First-principles data

compound; symmetry; case; functional; remark; result; measured
TaMo(100); Cmmm; slab thickness = 8.0 Å; PBE; doubtful: it includes the strain energy of another functional's geometry; surface energy per unit area 3.16 J/m^2; -
KSnAs(10-10); P6_3mc; slab thickness = 3.6 Å; r2SCAN; -; electron affinity (EA) 3.67 eV; -
CdSb; Pbca; -; MACE-MPA-0 (machine-learned potential); -; enthalpy of formation -0.05 eV/atom; formation enthalpy -15.1 kJ/mol (298 K)
3R-WS2; R3m; 2D sheet, number of layers: 3; r2SCAN+D3(BJ)-ATM; doubtful; ionisation energy 5.32 eV; WS2 (R3m): ionisation energy 5.74 eV (film, 1 layer)
HfSnS4; -; 2D sheet; PBE; -; electron affinity (EA) 6.61 eV; -
TaTi3Si4; Pmmm; Ag at the Ti position (Ag(Ti)) (site 1 of 3), on 1 of 12 sublattice sites; PET-OMat-S (machine-learned potential); -; substitution energy 2.34 eV; -
BiSbTe3; C2/m; 2D sheet, layer number N = 1; PBEsol+D3; -; calculated minimum direct band gap 1.098 eV; -
Rb2N2O3SeS2; Pm; -; LDA; -; calculated E_g 0.99 eV; -
GeSi4; C2; -; r2SCAN; doubtful: it includes the strain energy of another functional's geometry; enthalpy of formation 0.01 eV/atom; -
LaB6; Pm-3m; neutral native B interstitial (B(i)), La-rich case, periodic cell with 28 atoms; PET-OMAD-S (machine-learned potential); -; formation energy 3.23 eV; -
BaSrPb2O6; Imm2; -; revPBE; -; calculated E_g 0.29 eV; -
osbornite (TiN); -; Zr at the Ti position (Zr(Ti)), doped with 25% zirconium; PBE; -; mean density of states in a window of roughly ±0.4 eV centred on E_F 0.420 states/eV per atom; -